Calculations on Al$_6$NiRu(11$\bar{2}$0) surface (P$\bar{6}$m2) (4.2-Å-thick slab) with r²SCAN yield a calculated E$_{gap}$ of 0.0 eV. In experiments on bulk GeSe (Pnma), the band gap is 1.08 eV (indirect). Calculations on the (11-20) surface of rhombohedral GeSe (R3m) (15.7 Å film) with HSE06@PBE yield a calculated E$_{gap}$ of 0.9 eV. With HSE06, we obtain for a (10$\bar{1}$1)-oriented film of Ti$_2$O (dititanium oxide) (roughly 11 Å in thickness, outermost Ti sites occupied by Ni) a calculated E$_{gap}$ of 0.0 eV. With PBEsol, we obtain for InSc$_2$N$_3$ (Immm) a calculated E$_{gap}$ of 1.1 eV. With HSE06, we obtain for an isolated sheet of In$_3$Sb$_3$Se$_2$STe$_6$ a calculated E$_{gap}$ of 1.0 eV. Calculations on CuLaBaBO$_5$ (P4bm) with PBE yield a calculated E$_{gap}$ of 0.0 eV. Calculations on SnHfS$_4$(110) surface (Imma) (7.7-Å-thick slab) with PBEsol yield a calculated E$_{gap}$ of 0.9 eV. With HSE06@PBE, we obtain for a sheet of HfSSe (P3m1) (4 layers) a calculated E$_{gap}$ of 1.3 eV. With PBEsol, we obtain for NbSiC$_2$ (P3m1) a calculated E$_{gap}$ of 0.0 eV. With r²SCAN, we obtain for GaScN$_2$(11$\bar{2}$0) surface (P3m1) (8.4-Å-thick slab) a calculated E$_{gap}$ of 2.2 eV. Measurements on BN (P-6m2) find an optical gap of 6.04 eV (deep-UV cryogenic micro-photoluminescence of the exciton). With GW (G₀W₀@PBEsol), we obtain for BN (boron nitride) (P$\bar{6}$m2) a calculated E$_{gap}$ of 5.9 eV. With HSE06@PBE, we obtain for the (100) surface of tetragonal ZrOS (P4/nmm) (9.0 Å film) a calculated E$_{gap}$ of 2.7 eV. In experiments on bulk W (Im-3m), the band gap is 0 eV (a metal, no gap). Calculations on the (110) surface plane of W (tungsten) (6.7-Å-thick slab) with WC yield a calculated E$_{gap}$ of 0.0 eV. Calculations on a (001)-oriented film of Cu$_2$Co (approximately 11 Å thick) with r²SCAN yield a calculated E$_{gap}$ of 0.0 eV. In the lab, bulk Al2O3 (θ, C2/m) shows a band gap of 7.4 eV. With r²SCAN, we obtain for theta-alumina(001) surface (5.5-Å-thick slab) a calculated E$_{gap}$ of 3.9 eV. Calculations on ZnTlY$_3$As$_2$P$_2$ (Cmm2) with HSE06@PBE yield a calculated E$_{gap}$ of 1.4 eV.